Calculated properties

PET-OMAD-S (machine-learned potential) gives ordered Ga₂Se₁.₅Te₁.₅ (Pm, #6) an enthalpy of formation of -0.34 eV/atom.
DFT (PBE) gives niobium manganese silicide (Nb₃Mn₈Si) (P3m1, #156) a maximum site-projected spin moment of 0.980 μB.
PET-MAD-S 1.6 (machine-learned potential) gives CdHgSTe (Pmm2, #25) a compression modulus of 47 GPa.
DFT (PBEsol) gives elemental gallium (Cmce, #64) (ε_[010] = +2.4%, uniaxial) a longest Ga–X distance (X = first-shell neighbor) of 2.774 angstrom and a mean ε_trans of -0.460 %.
PET-OMat-S (machine-learned potential) gives cadmium mercury zinc sulfide (Cd₂HgZnS₄) (P3m1, #156) (ordered P3m1 structure with 30% unlike-atom pairs) an isotropic shear modulus μ (Hill approximation) of 19.09 GPa, an E_Hill of 51.27 GPa, a c11 of 78.82 GPa, a c12 of 43.85 GPa, a c13 of 36.55 GPa and a c33 of 99.53 GPa.
DFT (r2SCAN) gives GaGeInO₄ (R3m, #160) a CBM effective mass of 0.29 mₑ.
DFT (PBE) predicts that Hf₅NbCN₅ (P3m1, #156) has a V/N of 11.7 Å³/atom.
r2SCAN+SOC gives cubic molybdic oxide a longitudinal sound velocity vl (polycrystalline) of 9.487 km s⁻¹, a polycrystalline transverse sound velocity of 5.290 km s⁻¹ and a Debye temperature derived from elastic moduli of 734.5 K. As measured, MoO3 (Pnma) has a Debye temperature of 340 K (calorimetric, specific heat).
DFT (PBEsol) gives barium cobalt oxide (BaCoO₂) (P3₁21, #152) a magnetic moment per atom of 0.75 μB/atom.
DFT-LDA predicts that wurtzite ZnTe (P63mc) has a V/N of 26.7 Å³/atom. Measurements on it find a volume of 27.59 Å³/atom (diffraction).
DFT (PBE) predicts that 2H-zinc(II) sulfide has a V/N of 20.2 Å³/atom. In the lab, it shows a volume of 19.81 Å³/atom (diffraction).
DFT (PBE) predicts that Li₂GeWO₆ (R3̄, #148) (+1.2% isotropic strain within the (101̄0) plane) has a unit cell dimension c of 13.39 angstrom, a ρ of 6.096 g/cm3, a mean distance to the closest neighbouring atom of 1.934 angstrom, a shortest O nearest-neighbour distance of 1.907 angstrom, a longest O–X distance (X = first-shell neighbor) of 2.004 angstrom and a strain along the (101̄0) plane normal of -0.707 %.
HSE06@PBE gives silver bismuth fluoride (AgBiF₄) (R3̄m, #166) (using the NaBiF₄ cell parameters) a theoretical electronic band gap of 4.18 eV.
DFT (r2SCAN) gives a sheet of gallium(II) telluride (strained -0.75% along both in-plane axes) a theoretical electronic band gap of 1.85 eV.
MACE-MPA-0 (machine-learned potential) gives a sheet of PbSnSe₂Te (remark: doubtful: it includes the strain energy of another functional's geometry) an enthalpy of formation of -0.30 eV/atom.
DFT (r2SCAN) gives EuGe2-type calcium disilicide (P3̄m1, #164) a density of states N(E) averaged over approximately EF ± 0.2 eV of 0.152 states/eV per atom.